First-principles data

DyMgGa (space group P-62m, No. 189); DFT (r2SCAN); shear modulus: 54 GPa; Young's modulus: 127 GPa
OsZn5 (space group Immm, No. 71); DFT (PBEsol); shear modulus: 74 GPa; Young's modulus: 192 GPa
delafossite CuAlO2 (space group R-3m); DFT (r2SCAN); shear modulus: 89 GPa; Young's modulus: 230 GPa
Ag3Ru4Te8SeCl (space group Pm); DFT (r2SCAN); shear modulus: 40 GPa; Young's modulus: 104 GPa
α-Y2Si2O7 (space group P-1, No. 2); DFT (r2SCAN); shear modulus: 56 GPa; Young's modulus: 148 GPa; vs experimental value: Y2Si2O7 (C2/m): shear modulus = 65 GPa, Young's modulus = 170 GPa
MnTe2O5 (space group Pbcn); r2SCAN+U; shear modulus: 29 GPa; Young's modulus: 74 GPa
Mg6WO8 (space group Cmmm); DFT (r2SCAN); shear modulus: 89 GPa; Young's modulus: 227 GPa
LuNiZnGe2 (space group I-4m2, No. 119); DFT (PBEsol); shear modulus: 54 GPa; Young's modulus: 141 GPa
Ga7GeAs3S4 (space group Pm, No. 6); r2SCAN+rVV10; shear modulus: 38 GPa; Young's modulus: 93 GPa
Cs2Cd3SnSe6 (space group C2/c); r2SCAN+rVV10; shear modulus: 10 GPa; Young's modulus: 26 GPa
ScHfTe3 (space group P3m1, No. 156); DFT (r2SCAN); shear modulus: 14 GPa; Young's modulus: 35 GPa
HfPtSi (space group F-43m); DFT (r2SCAN); shear modulus: 73 GPa; Young's modulus: 192 GPa
ZrV (space group Pm-3m, No. 221); DFT (r2SCAN); shear modulus: 51 GPa; Young's modulus: 131 GPa
PdCuGe (space group P-62m, No. 189); DFT (r2SCAN); shear modulus: 39 GPa; Young's modulus: 107 GPa
Ni6PtO8 (space group Fm-3m); r2SCAN+U+rVV10; shear modulus: 88 GPa; Young's modulus: 228 GPa
Ru2FeSi (space group Fm-3m, No. 225); DFT (r2SCAN); shear modulus: 137 GPa; Young's modulus: 352 GPa